Simulation summary

We ran revPBE+D3(BJ) on Ag1 Cu1 S1 (010) [Cmcm] (13.5 Å film) (remark: doubtful: it includes the strain energy of another functional's geometry) and found that its surface energy is 0.95 J/m².
We ran PBEsol on Al1 Au4 [R-3m] and found that its volume is 16.7 Å³ per atom. In experiments on Al1 Au4 (P213), the volume is 16.59 Å³/atom (diffraction).
When the (010) surface of Pb3Sn2S5 [C2/m] (6.3 Å film) is calculated with PBE, the theoretical band gap is 0.00 eV.
We ran PBEsol on the (10-10) surface of CaGe2 [P63mc] (13.8 Å film) and found that its work function is 3.65 eV.
We ran MACE-MPA-0 (machine-learned potential) on fluorite-type ZrH₂ and found that its volume is 9.3 Å³ per atom. When ZrH2 (I4/mmm) is measured, the volume is 9.13 Å³/atom (diffraction).
When the neutral platinum vacancy in half-Heusler TiPtGe [F-43m] (24-atom cell, from the pure elements) is calculated with r²SCAN (remark: doubtful: it includes the strain energy of another functional's geometry), the formation energy is 3.75 eV.
We ran LDA on CsRb3Au4 [P4/mmm] and found that its elastic constant C33 is 27.33 GPa, its elastic constant C44 is 15.12 GPa and its Poisson's ratio (Hill average) is 0.323.
When a substitutional antimony impurity at the tin site in Si3 Sn1 [P-4m2] (1 in 8) is calculated with MACE-MPA-0 (machine-learned potential), the substitution energy is 0.21 eV.
When bcc W is calculated with PBEsol, the lattice constant a is 3.153 Å, the density is 19.48 g/cm³, the mean distance to the nearest neighbour is 2.731 Å and the mean distance from W to its 8 nearest neighbours is 2.731 Å. Experiment gives it a = 3.16 Å (powder, Debye-Scherrer X-ray diffraction) and a density of 19.2 g/cm³ (bcc).
We ran PBEsol on C1 P4 Ti5 [C2/m] and found that its density of states within about 0.4 eV of the Fermi level is 0.549 states/eV per atom.
We ran SevenNet-l3i5 (machine-learned potential) on InGaO3 [R-3] and found that its volume is 11.6 Å³ per atom. Experiment gives InGaO3 (P63/mmc) a volume of 11.42 Å³/atom (diffraction).
We ran r²SCAN on a neutral Li interstitial in Nb2AsP [Cc] (32-atom cell) and found that its largest shift of a host atom is 0.159 Å.
We ran PBEsol on neutral antisite silicon on the carbon sublattice (next to 1 Hf and 3 Si) in C2 Hf1 Si1 [P6₃mc] (32-atom cell, from the pure elements) and found that its formation energy is 0.74 eV.
We ran LDA on YAu4In [F-43m] and found that its density is 14.15 g/cm³ and its mean distance from Au to its 6 nearest neighbours is 2.740 Å.
We ran PBE on Pb4 S4 Se1 Sn1 (100) [I4mm] (8.5 Å film) and found that its surface energy is 0.21 J/m².
We ran rev-vdW-DF2 on Mo substituting for Ti in rock-salt TiC [Fm-3m] (1 in 16) and found that its density of states within about 0.4 eV of the Fermi level is 0.234 states/eV per atom.